When unstrained NbPd3 (I4/mmm) is measured, the volume is 15.01 Å³/atom (diffraction). We ran LDA on D022 NbPd3 [I4/mmm] (+1.2% biaxial strain in the (001) plane) and found that its volume is 15 Å³/atom.
We ran PET-OMat-S (machine-learned potential) on Pb2GeCdTe4 [#65] and found that its volume is 32 Å³/atom.
When Ca6Mg2N [Fm-3m] is calculated with HSE06, the volume is 31 Å³/atom.
We ran PBEsol on SnGeSe4 [P-42c] and found that its volume is 28 Å³/atom.
We ran LDA on Ca2MgZnN [#123] and found that its volume is 19 Å³/atom.
We ran PET-OMat-S (machine-learned potential) on ScRuZn5 [#123] and found that its volume is 17 Å³/atom.
As measured, unstrained Rh (Fm-3m) has a volume of 13.75 Å³/atom (diffraction). When rhodium metal ((110)-plane biaxial strain: +2%) is calculated with HISS, the volume is 14 Å³/atom.
We ran rVV10 on C12H12Br2Cl2AuN2 [#2] (uniaxial strain ∥ [100]: -1.2%) and found that its volume is 12 Å³/atom.
We ran HSE06 on CdZn2O3 [#156] and found that its volume is 13 Å³/atom.
In the lab, unstrained Li3Sb (P63/mmc) shows a volume of 19.88 Å³/atom (diffraction). When hexagonal Li3Sb [P63/mmc] (+1.2% biaxial strain in the (0001) plane) is calculated with rSCAN, the volume is 20 Å³/atom.
When CsClF2 [#194] is calculated with HSE06, the volume is 31 Å³/atom.
We ran PET-MAD-S 1.6 (machine-learned potential) on La2NP [#129] (under 2 GPa pressure) and found that its volume is 23 Å³/atom.
We ran EAM (force field) on WNi4Al3 [#139] (uniaxial strain ∥ [001]: +1%) and found that its volume is 14 Å³/atom.
We ran GFN1-xTB (tight binding) on Ru9Ni [#187] ((0001)-plane biaxial strain: -3.6%) and found that its volume is 13 Å³/atom.
We ran HSE06 on IrPdNi4Ge4Si2 [#107] ((100)-plane biaxial strain: +1.6%) and found that its volume is 14 Å³/atom.
When C8H7ClO2Ru [#2] ((001)-plane biaxial strain: +3%) is calculated with PET-MAD-S 1.6+D3(BJ) (machine-learned potential), the volume is 12 Å³/atom.
In the lab, As2O5 (P212121) shows a volume of 12.07 Å³/atom (diffraction). When arsenic(V) oxide [#194] is calculated with PET-MAD-S 1.6+D3(BJ) (machine-learned potential), the volume is 17 Å³/atom.
In experiments on unstrained In2Si2O7 (C2/m), the volume is 11.89 Å³/atom (300 K, diffraction). We ran r2SCAN on indium disilicate [#11] (uniaxial strain ∥ [100]: -0.75%) and found that its volume is 12 Å³/atom.
When Sn2CdBi2 [#139] is calculated with HSE06, the volume is 30 Å³/atom.
When TaCoSi [P-42m] is calculated with r2SCAN+rVV10, the volume is 15 Å³/atom.
When Pd7Ni [#225] (AFM, alternating (111) planes) is calculated with PBEsol, the volume is 14 Å³/atom.
When UNi2P2 [#129] is calculated with LDA, the volume is 14 Å³/atom.
We ran r2SCAN on ScPt2Cd [#123] (under 20 GPa pressure) and found that its volume is 16 Å³/atom.
When K3Na2AuO2Te [#115] is calculated with HSE06, the volume is 27 Å³/atom.
We ran PBEsol on CaFeSb2O6 [#146] and found that its volume is 13 Å³/atom.
When W2TiMoSe8 [#156] is calculated with r2SCAN+rVV10, the volume is 21 Å³/atom.
When Rb3Ag3As2 [#166] is calculated with PET-OMat-S (machine-learned potential), the volume is 32 Å³/atom.
When Au3TaSe4 [#44] is calculated with PBEsol, the volume is 25 Å³/atom.
When PtAgCuAl [#47] ((001)-plane biaxial strain: -1.6%) is calculated with r2SCAN, the volume is 14 Å³/atom.
We ran r2SCAN on FrKMnF5 [Pmmm] and found that its volume is 20 Å³/atom.
We ran r2SCAN on BaZn2Bi2 [#139] and found that its volume is 28 Å³/atom.
When Na2CuSnCl6 [#146] is calculated with PBEsol, the volume is 23 Å³/atom.